Computed values

Task: estimate the DFT-PBE result for ZrIr₅Te₂ (No. 139).
Answer: computed band gap 0.00 eV

Task: estimate the r2SCAN+rVV10 result for Pb(OH)₂ (No. 4).
Answer: total magnetic moment per atom 0.00 μB per atom

Task: estimate the DFT-r2SCAN result for NaCa₂TiO₄ (No. 15).
Answer: computed band gap 0.72 eV

Task: estimate the DFT-r2SCAN result for RbReO₄ (No. 121).
Answer: ΔEf -2.01 eV per atom
When RbReO4 (I41/a) is measured, the formation enthalpy is -1108 kJ/mol.